When SnMgScLi2Sb in No. 156 is calculated with r²SCAN (remark: without scattering by electrons; metallic, and in good metals electrons carry most of the heat; the lattice part leaves out scattering by electrons, so may be too high), the κL along a at 300 K (BTE, r2SCAN) is 2.12 W/(m·K), the r2SCAN lattice thermal conductivity κL in the b direction at 300 K from the phonon Boltzmann equation is 2.12 W/(m·K), the c-axis lattice thermal conductivity at 300 K from the Boltzmann transport equation with r2SCAN is 2.05 W/(m·K), the average LTC at 300 K excluding isotope scattering, from r2SCAN Boltzmann transport calculations is 2.11 W/(m·K) and the lattice thermal conductivity along the most conductive direction at 300 K (BTE, r2SCAN) is 2.12 W/(m·K).

When Cd8SbAsP2I4 in No. 81 is calculated with r²SCAN+rVV10, the κL along a at 300 K (BTE, r2SCAN) is 0.61 W/(m·K), the r2SCAN lattice thermal conductivity κL in the b direction at 300 K from the phonon Boltzmann equation is 0.61 W/(m·K), the c-axis lattice thermal conductivity at 300 K from the Boltzmann transport equation with r2SCAN is 0.60 W/(m·K), the cutoff MFP giving half of the total lattice thermal conductivity at 300 K by the BTE with the r2SCAN meta-GGA is 21.0 nm, the average LTC at 300 K excluding isotope scattering, from r2SCAN Boltzmann transport calculations is 0.61 W/(m·K) and the τ_4ph⁻¹/τ_tot⁻¹ for heat-carrying modes (r2SCAN-BTE, T = 300 K) is 32.0 %.

When Mg3SeS2 in No. 9 is calculated with r²SCAN, the κL along a at 300 K (BTE, r2SCAN) is 14.26 W/(m·K), the r2SCAN lattice thermal conductivity κL in the b direction at 300 K from the phonon Boltzmann equation is 12.11 W/(m·K), the c-axis lattice thermal conductivity at 300 K from the Boltzmann transport equation with r2SCAN is 14.34 W/(m·K), the cutoff MFP giving half of the total lattice thermal conductivity at 300 K by the BTE with the r2SCAN meta-GGA is 104.8 nm, the average LTC at 300 K excluding isotope scattering, from r2SCAN Boltzmann transport calculations is 14.07 W/(m·K) and the τ_4ph⁻¹/τ_tot⁻¹ for heat-carrying modes (r2SCAN-BTE, T = 300 K) is 8.3 %.

We ran r²SCAN on ZnTeO4 in No. 13 and found that its κL along a at 300 K (BTE, r2SCAN) is 6.33 W/(m·K), its r2SCAN lattice thermal conductivity κL in the b direction at 300 K from the phonon Boltzmann equation is 5.39 W/(m·K), its c-axis lattice thermal conductivity at 300 K from the Boltzmann transport equation with r2SCAN is 6.96 W/(m·K), its cutoff MFP giving half of the total lattice thermal conductivity at 300 K by the BTE with the r2SCAN meta-GGA is 29.2 nm, its average LTC at 300 K excluding isotope scattering, from r2SCAN Boltzmann transport calculations is 6.36 W/(m·K) and its τ_4ph⁻¹/τ_tot⁻¹ for heat-carrying modes (r2SCAN-BTE, T = 300 K) is 9.3 %.

We ran r²SCAN on Ba6Sr3Pb3Cu6Sn6Sb2S32 in R3 and found that its κL along a at 300 K (BTE, r2SCAN) is 0.36 W/(m·K), its r2SCAN lattice thermal conductivity κL in the b direction at 300 K from the phonon Boltzmann equation is 0.36 W/(m·K), its c-axis lattice thermal conductivity at 300 K from the Boltzmann transport equation with r2SCAN is 0.38 W/(m·K), its cutoff MFP giving half of the total lattice thermal conductivity at 300 K by the BTE with the r2SCAN meta-GGA is 17.8 nm, its average LTC at 300 K excluding isotope scattering, from r2SCAN Boltzmann transport calculations is 0.37 W/(m·K) and its τ_4ph⁻¹/τ_tot⁻¹ for heat-carrying modes (r2SCAN-BTE, T = 300 K) is 15.8 %.

We ran r²SCAN on ZnBe3Te4 in P-43m and found that its κL along a at 300 K (BTE, r2SCAN) is 24.37 W/(m·K), its r2SCAN lattice thermal conductivity κL in the b direction at 300 K from the phonon Boltzmann equation is 24.37 W/(m·K), its c-axis lattice thermal conductivity at 300 K from the Boltzmann transport equation with r2SCAN is 24.37 W/(m·K), its cutoff MFP giving half of the total lattice thermal conductivity at 300 K by the BTE with the r2SCAN meta-GGA is 140.6 nm, its average LTC at 300 K excluding isotope scattering, from r2SCAN Boltzmann transport calculations is 27.54 W/(m·K) and its τ_4ph⁻¹/τ_tot⁻¹ for heat-carrying modes (r2SCAN-BTE, T = 300 K) is 8.0 %.

When aragonite-type LaBO3 is calculated with r²SCAN, the κL along a at 300 K (BTE, r2SCAN) is 4.08 W/(m·K), the r2SCAN lattice thermal conductivity κL in the b direction at 300 K from the phonon Boltzmann equation is 4.07 W/(m·K), the c-axis lattice thermal conductivity at 300 K from the Boltzmann transport equation with r2SCAN is 4.11 W/(m·K), the cutoff MFP giving half of the total lattice thermal conductivity at 300 K by the BTE with the r2SCAN meta-GGA is 16.7 nm, the average LTC at 300 K excluding isotope scattering, from r2SCAN Boltzmann transport calculations is 4.48 W/(m·K) and the τ_4ph⁻¹/τ_tot⁻¹ for heat-carrying modes (r2SCAN-BTE, T = 300 K) is 7.0 %.

When AlAsO4 in No. 13 is calculated with r²SCAN, the κL along a at 300 K (BTE, r2SCAN) is 26.78 W/(m·K), the r2SCAN lattice thermal conductivity κL in the b direction at 300 K from the phonon Boltzmann equation is 22.13 W/(m·K), the c-axis lattice thermal conductivity at 300 K from the Boltzmann transport equation with r2SCAN is 29.33 W/(m·K), the cutoff MFP giving half of the total lattice thermal conductivity at 300 K by the BTE with the r2SCAN meta-GGA is 67.5 nm, the average LTC at 300 K excluding isotope scattering, from r2SCAN Boltzmann transport calculations is 26.19 W/(m·K) and the τ_4ph⁻¹/τ_tot⁻¹ for heat-carrying modes (r2SCAN-BTE, T = 300 K) is 2.0 %.

We ran r²SCAN on ZnCdCu4O8 in No. 13 and found that its κL along a at 300 K (BTE, r2SCAN) is 1.95 W/(m·K), its r2SCAN lattice thermal conductivity κL in the b direction at 300 K from the phonon Boltzmann equation is 2.55 W/(m·K), its c-axis lattice thermal conductivity at 300 K from the Boltzmann transport equation with r2SCAN is 2.17 W/(m·K), its cutoff MFP giving half of the total lattice thermal conductivity at 300 K by the BTE with the r2SCAN meta-GGA is 6.0 nm, its average LTC at 300 K excluding isotope scattering, from r2SCAN Boltzmann transport calculations is 2.24 W/(m·K) and its τ_4ph⁻¹/τ_tot⁻¹ for heat-carrying modes (r2SCAN-BTE, T = 300 K) is 15.7 %.

When Sn7Ti3O20 in No. 65 is calculated with r²SCAN, the κL along a at 300 K (BTE, r2SCAN) is 15.48 W/(m·K), the r2SCAN lattice thermal conductivity κL in the b direction at 300 K from the phonon Boltzmann equation is 14.59 W/(m·K), the c-axis lattice thermal conductivity at 300 K from the Boltzmann transport equation with r2SCAN is 18.67 W/(m·K), the cutoff MFP giving half of the total lattice thermal conductivity at 300 K by the BTE with the r2SCAN meta-GGA is 58.1 nm, the average LTC at 300 K excluding isotope scattering, from r2SCAN Boltzmann transport calculations is 16.61 W/(m·K) and the τ_4ph⁻¹/τ_tot⁻¹ for heat-carrying modes (r2SCAN-BTE, T = 300 K) is 4.0 %.

We ran r²SCAN+rVV10 on CdSb2 in No. 14 and found that its κL along a at 300 K (BTE, r2SCAN) is 2.41 W/(m·K), its r2SCAN lattice thermal conductivity κL in the b direction at 300 K from the phonon Boltzmann equation is 2.17 W/(m·K), its c-axis lattice thermal conductivity at 300 K from the Boltzmann transport equation with r2SCAN is 3.22 W/(m·K), its cutoff MFP giving half of the total lattice thermal conductivity at 300 K by the BTE with the r2SCAN meta-GGA is 119.7 nm, its average LTC at 300 K excluding isotope scattering, from r2SCAN Boltzmann transport calculations is 2.59 W/(m·K) and its τ_4ph⁻¹/τ_tot⁻¹ for heat-carrying modes (r2SCAN-BTE, T = 300 K) is 16.0 %.

We ran r²SCAN on Cr2AlGa2La3O12 in No. 1 (remark: without scattering by spins) and found that its κL along a at 300 K (BTE, r2SCAN) is 3.83 W/(m·K), its r2SCAN lattice thermal conductivity κL in the b direction at 300 K from the phonon Boltzmann equation is 4.01 W/(m·K), its c-axis lattice thermal conductivity at 300 K from the Boltzmann transport equation with r2SCAN is 3.81 W/(m·K), its average LTC at 300 K excluding isotope scattering, from r2SCAN Boltzmann transport calculations is 3.90 W/(m·K) and its lattice thermal conductivity along the most conductive direction at 300 K (BTE, r2SCAN) is 4.25 W/(m·K).

We ran r²SCAN+rVV10 on Al2GaSb3 in No. 9 and found that its κL along a at 300 K (BTE, r2SCAN) is 42.12 W/(m·K), its r2SCAN lattice thermal conductivity κL in the b direction at 300 K from the phonon Boltzmann equation is 40.14 W/(m·K), its c-axis lattice thermal conductivity at 300 K from the Boltzmann transport equation with r2SCAN is 39.51 W/(m·K), its cutoff MFP giving half of the total lattice thermal conductivity at 300 K by the BTE with the r2SCAN meta-GGA is 1194.0 nm, its average LTC at 300 K excluding isotope scattering, from r2SCAN Boltzmann transport calculations is 41.57 W/(m·K) and its τ_4ph⁻¹/τ_tot⁻¹ for heat-carrying modes (r2SCAN-BTE, T = 300 K) is 18.3 %.

We ran r²SCAN+rVV10 on In3AsS3 in Cm and found that its κL along a at 300 K (BTE, r2SCAN) is 2.28 W/(m·K), its r2SCAN lattice thermal conductivity κL in the b direction at 300 K from the phonon Boltzmann equation is 3.72 W/(m·K), its c-axis lattice thermal conductivity at 300 K from the Boltzmann transport equation with r2SCAN is 1.63 W/(m·K), its cutoff MFP giving half of the total lattice thermal conductivity at 300 K by the BTE with the r2SCAN meta-GGA is 28.7 nm, its average LTC at 300 K excluding isotope scattering, from r2SCAN Boltzmann transport calculations is 2.48 W/(m·K) and its τ_4ph⁻¹/τ_tot⁻¹ for heat-carrying modes (r2SCAN-BTE, T = 300 K) is 35.0 %.

When Be4O7Se in No. 1 is calculated with r²SCAN, the κL along a at 300 K (BTE, r2SCAN) is 8.96 W/(m·K), the r2SCAN lattice thermal conductivity κL in the b direction at 300 K from the phonon Boltzmann equation is 8.87 W/(m·K), the c-axis lattice thermal conductivity at 300 K from the Boltzmann transport equation with r2SCAN is 2.68 W/(m·K), the cutoff MFP giving half of the total lattice thermal conductivity at 300 K by the BTE with the r2SCAN meta-GGA is 27.6 nm, the average LTC at 300 K excluding isotope scattering, from r2SCAN Boltzmann transport calculations is 6.97 W/(m·K) and the τ_4ph⁻¹/τ_tot⁻¹ for heat-carrying modes (r2SCAN-BTE, T = 300 K) is 14.1 %.

We ran r²SCAN on ZrBiSrCs3Te3 in No. 2 and found that its κL along a at 300 K (BTE, r2SCAN) is 0.28 W/(m·K), its r2SCAN lattice thermal conductivity κL in the b direction at 300 K from the phonon Boltzmann equation is 0.29 W/(m·K), its c-axis lattice thermal conductivity at 300 K from the Boltzmann transport equation with r2SCAN is 0.28 W/(m·K), its cutoff MFP giving half of the total lattice thermal conductivity at 300 K by the BTE with the r2SCAN meta-GGA is 8.9 nm, its average LTC at 300 K excluding isotope scattering, from r2SCAN Boltzmann transport calculations is 0.28 W/(m·K) and its τ_4ph⁻¹/τ_tot⁻¹ for heat-carrying modes (r2SCAN-BTE, T = 300 K) is 12.9 %.

When AlInZn3O6 in No. 160 is calculated with r²SCAN, the κL along a at 300 K (BTE, r2SCAN) is 30.55 W/(m·K), the r2SCAN lattice thermal conductivity κL in the b direction at 300 K from the phonon Boltzmann equation is 30.55 W/(m·K), the c-axis lattice thermal conductivity at 300 K from the Boltzmann transport equation with r2SCAN is 15.01 W/(m·K), the cutoff MFP giving half of the total lattice thermal conductivity at 300 K by the BTE with the r2SCAN meta-GGA is 129.1 nm, the average LTC at 300 K excluding isotope scattering, from r2SCAN Boltzmann transport calculations is 26.54 W/(m·K) and the τ_4ph⁻¹/τ_tot⁻¹ for heat-carrying modes (r2SCAN-BTE, T = 300 K) is 7.4 %.

We ran r²SCAN on MoIn6O12 in No. 146 and found that its κL along a at 300 K (BTE, r2SCAN) is 3.23 W/(m·K), its r2SCAN lattice thermal conductivity κL in the b direction at 300 K from the phonon Boltzmann equation is 3.23 W/(m·K), its c-axis lattice thermal conductivity at 300 K from the Boltzmann transport equation with r2SCAN is 3.44 W/(m·K), its cutoff MFP giving half of the total lattice thermal conductivity at 300 K by the BTE with the r2SCAN meta-GGA is 49.2 nm, its average LTC at 300 K excluding isotope scattering, from r2SCAN Boltzmann transport calculations is 3.31 W/(m·K) and its τ_4ph⁻¹/τ_tot⁻¹ for heat-carrying modes (r2SCAN-BTE, T = 300 K) is 13.0 %.

When CdMg3Sb8 in No. 21 is calculated with r²SCAN+rVV10, the κL along a at 300 K (BTE, r2SCAN) is 2.89 W/(m·K), the r2SCAN lattice thermal conductivity κL in the b direction at 300 K from the phonon Boltzmann equation is 2.47 W/(m·K), the c-axis lattice thermal conductivity at 300 K from the Boltzmann transport equation with r2SCAN is 1.56 W/(m·K), the cutoff MFP giving half of the total lattice thermal conductivity at 300 K by the BTE with the r2SCAN meta-GGA is 59.8 nm, the average LTC at 300 K excluding isotope scattering, from r2SCAN Boltzmann transport calculations is 2.32 W/(m·K) and the τ_4ph⁻¹/τ_tot⁻¹ for heat-carrying modes (r2SCAN-BTE, T = 300 K) is 11.5 %.

We ran r²SCAN on SnGeO4 in Cmmm and found that its κL along a at 300 K (BTE, r2SCAN) is 35.41 W/(m·K), its r2SCAN lattice thermal conductivity κL in the b direction at 300 K from the phonon Boltzmann equation is 25.78 W/(m·K), its c-axis lattice thermal conductivity at 300 K from the Boltzmann transport equation with r2SCAN is 38.52 W/(m·K), its cutoff MFP giving half of the total lattice thermal conductivity at 300 K by the BTE with the r2SCAN meta-GGA is 67.5 nm, its average LTC at 300 K excluding isotope scattering, from r2SCAN Boltzmann transport calculations is 34.54 W/(m·K) and its τ_4ph⁻¹/τ_tot⁻¹ for heat-carrying modes (r2SCAN-BTE, T = 300 K) is 4.0 %.

Measurements on BiCoZr (F-43m) find a thermal conductivity of 9 W/(m K) (polycrystal, 295 K, less the electrons' part) and a thermal conductivity of 16.2 W/(m K) (polycrystal, 98.1% dense, 295 K, less the electrons' part, laser flash). We ran r²SCAN on BiCoZr in No. 216 and found that its κL along a at 300 K (BTE, r2SCAN) is 17.20 W/(m·K), its r2SCAN lattice thermal conductivity κL in the b direction at 300 K from the phonon Boltzmann equation is 17.20 W/(m·K), its c-axis lattice thermal conductivity at 300 K from the Boltzmann transport equation with r2SCAN is 17.20 W/(m·K), its cutoff MFP giving half of the total lattice thermal conductivity at 300 K by the BTE with the r2SCAN meta-GGA is 59.9 nm, its average LTC at 300 K excluding isotope scattering, from r2SCAN Boltzmann transport calculations is 17.51 W/(m·K) and its τ_4ph⁻¹/τ_tot⁻¹ for heat-carrying modes (r2SCAN-BTE, T = 300 K) is 3.8 %.

When Al4MgSiP6 in No. 24 is calculated with r²SCAN, the κL along a at 300 K (BTE, r2SCAN) is 43.95 W/(m·K), the r2SCAN lattice thermal conductivity κL in the b direction at 300 K from the phonon Boltzmann equation is 46.97 W/(m·K), the c-axis lattice thermal conductivity at 300 K from the Boltzmann transport equation with r2SCAN is 32.76 W/(m·K), the cutoff MFP giving half of the total lattice thermal conductivity at 300 K by the BTE with the r2SCAN meta-GGA is 211.0 nm, the average LTC at 300 K excluding isotope scattering, from r2SCAN Boltzmann transport calculations is 41.81 W/(m·K) and the τ_4ph⁻¹/τ_tot⁻¹ for heat-carrying modes (r2SCAN-BTE, T = 300 K) is 7.2 %.

When Ce2O2Se in Pnnm is calculated with r²SCAN (remark: without scattering by spins), the κL along a at 300 K (BTE, r2SCAN) is 6.99 W/(m·K), the r2SCAN lattice thermal conductivity κL in the b direction at 300 K from the phonon Boltzmann equation is 1.86 W/(m·K), the c-axis lattice thermal conductivity at 300 K from the Boltzmann transport equation with r2SCAN is 6.34 W/(m·K), the average LTC at 300 K excluding isotope scattering, from r2SCAN Boltzmann transport calculations is 5.12 W/(m·K) and the lattice thermal conductivity along the most conductive direction at 300 K (BTE, r2SCAN) is 6.99 W/(m·K).

When CoCa3N3 in No. 176 is calculated with r²SCAN (remark: without scattering by spins), the κL along a at 300 K (BTE, r2SCAN) is 7.37 W/(m·K), the r2SCAN lattice thermal conductivity κL in the b direction at 300 K from the phonon Boltzmann equation is 7.37 W/(m·K), the c-axis lattice thermal conductivity at 300 K from the Boltzmann transport equation with r2SCAN is 10.58 W/(m·K), the average LTC at 300 K excluding isotope scattering, from r2SCAN Boltzmann transport calculations is 8.54 W/(m·K) and the lattice thermal conductivity along the most conductive direction at 300 K (BTE, r2SCAN) is 10.58 W/(m·K).

When SnHfO4 in No. 47 is calculated with r²SCAN, the κL along a at 300 K (BTE, r2SCAN) is 22.73 W/(m·K), the r2SCAN lattice thermal conductivity κL in the b direction at 300 K from the phonon Boltzmann equation is 20.06 W/(m·K), the c-axis lattice thermal conductivity at 300 K from the Boltzmann transport equation with r2SCAN is 36.54 W/(m·K), the cutoff MFP giving half of the total lattice thermal conductivity at 300 K by the BTE with the r2SCAN meta-GGA is 51.6 nm, the average LTC at 300 K excluding isotope scattering, from r2SCAN Boltzmann transport calculations is 26.99 W/(m·K) and the τ_4ph⁻¹/τ_tot⁻¹ for heat-carrying modes (r2SCAN-BTE, T = 300 K) is 4.6 %.

When ZnSnP1.5As0.5 (alloy, I-42d) is measured, the thermal conductivity is 2.2 W/(m K) (300 K, flash thermal diffusivity). We ran r²SCAN on Sn2Zn2AsP3 in No. 5 and found that its κL along a at 300 K (BTE, r2SCAN) is 26.08 W/(m·K), its r2SCAN lattice thermal conductivity κL in the b direction at 300 K from the phonon Boltzmann equation is 24.44 W/(m·K), its c-axis lattice thermal conductivity at 300 K from the Boltzmann transport equation with r2SCAN is 25.60 W/(m·K), its cutoff MFP giving half of the total lattice thermal conductivity at 300 K by the BTE with the r2SCAN meta-GGA is 502.6 nm, its average LTC at 300 K excluding isotope scattering, from r2SCAN Boltzmann transport calculations is 27.13 W/(m·K) and its τ_4ph⁻¹/τ_tot⁻¹ for heat-carrying modes (r2SCAN-BTE, T = 300 K) is 10.0 %.

When RbKHfTaON3 in Pbca is calculated with r²SCAN, the κL along a at 300 K (BTE, r2SCAN) is 0.89 W/(m·K), the r2SCAN lattice thermal conductivity κL in the b direction at 300 K from the phonon Boltzmann equation is 0.77 W/(m·K), the c-axis lattice thermal conductivity at 300 K from the Boltzmann transport equation with r2SCAN is 0.90 W/(m·K), the cutoff MFP giving half of the total lattice thermal conductivity at 300 K by the BTE with the r2SCAN meta-GGA is 2.4 nm, the average LTC at 300 K excluding isotope scattering, from r2SCAN Boltzmann transport calculations is 0.87 W/(m·K) and the τ_4ph⁻¹/τ_tot⁻¹ for heat-carrying modes (r2SCAN-BTE, T = 300 K) is 27.6 %.

When SrSnTeO6 in P312 is calculated with r²SCAN, the κL along a at 300 K (BTE, r2SCAN) is 9.95 W/(m·K), the r2SCAN lattice thermal conductivity κL in the b direction at 300 K from the phonon Boltzmann equation is 9.95 W/(m·K), the c-axis lattice thermal conductivity at 300 K from the Boltzmann transport equation with r2SCAN is 4.36 W/(m·K), the cutoff MFP giving half of the total lattice thermal conductivity at 300 K by the BTE with the r2SCAN meta-GGA is 36.5 nm, the average LTC at 300 K excluding isotope scattering, from r2SCAN Boltzmann transport calculations is 8.21 W/(m·K) and the τ_4ph⁻¹/τ_tot⁻¹ for heat-carrying modes (r2SCAN-BTE, T = 300 K) is 5.1 %.

When GeSi in No. 4 is calculated with r²SCAN, the κL along a at 300 K (BTE, r2SCAN) is 33.32 W/(m·K), the r2SCAN lattice thermal conductivity κL in the b direction at 300 K from the phonon Boltzmann equation is 34.69 W/(m·K), the c-axis lattice thermal conductivity at 300 K from the Boltzmann transport equation with r2SCAN is 32.18 W/(m·K), the cutoff MFP giving half of the total lattice thermal conductivity at 300 K by the BTE with the r2SCAN meta-GGA is 755.5 nm, the average LTC at 300 K excluding isotope scattering, from r2SCAN Boltzmann transport calculations is 36.19 W/(m·K) and the τ_4ph⁻¹/τ_tot⁻¹ for heat-carrying modes (r2SCAN-BTE, T = 300 K) is 4.9 %.

We ran r²SCAN on V3CuO8 in No. 2 (remark: without scattering by spins) and found that its κL along a at 300 K (BTE, r2SCAN) is 7.96 W/(m·K), its r2SCAN lattice thermal conductivity κL in the b direction at 300 K from the phonon Boltzmann equation is 6.54 W/(m·K), its c-axis lattice thermal conductivity at 300 K from the Boltzmann transport equation with r2SCAN is 5.40 W/(m·K), its average LTC at 300 K excluding isotope scattering, from r2SCAN Boltzmann transport calculations is 6.97 W/(m·K) and its lattice thermal conductivity along the most conductive direction at 300 K (BTE, r2SCAN) is 8.60 W/(m·K).

When Ga2AuIr8Ta9Ge7 in No. 44 is calculated with r²SCAN, the κL along a at 300 K (BTE, r2SCAN) is 17.17 W/(m·K), the r2SCAN lattice thermal conductivity κL in the b direction at 300 K from the phonon Boltzmann equation is 17.41 W/(m·K), the c-axis lattice thermal conductivity at 300 K from the Boltzmann transport equation with r2SCAN is 23.97 W/(m·K), the cutoff MFP giving half of the total lattice thermal conductivity at 300 K by the BTE with the r2SCAN meta-GGA is 111.1 nm, the average LTC at 300 K excluding isotope scattering, from r2SCAN Boltzmann transport calculations is 19.85 W/(m·K) and the τ_4ph⁻¹/τ_tot⁻¹ for heat-carrying modes (r2SCAN-BTE, T = 300 K) is 3.0 %.

We ran r²SCAN+rVV10 on SnGeTe2 in R3m and found that its κL along a at 300 K (BTE, r2SCAN) is 4.52 W/(m·K), its r2SCAN lattice thermal conductivity κL in the b direction at 300 K from the phonon Boltzmann equation is 4.52 W/(m·K), its c-axis lattice thermal conductivity at 300 K from the Boltzmann transport equation with r2SCAN is 0.62 W/(m·K), its cutoff MFP giving half of the total lattice thermal conductivity at 300 K by the BTE with the r2SCAN meta-GGA is 34.1 nm, its average LTC at 300 K excluding isotope scattering, from r2SCAN Boltzmann transport calculations is 3.27 W/(m·K) and its τ_4ph⁻¹/τ_tot⁻¹ for heat-carrying modes (r2SCAN-BTE, T = 300 K) is 8.8 %.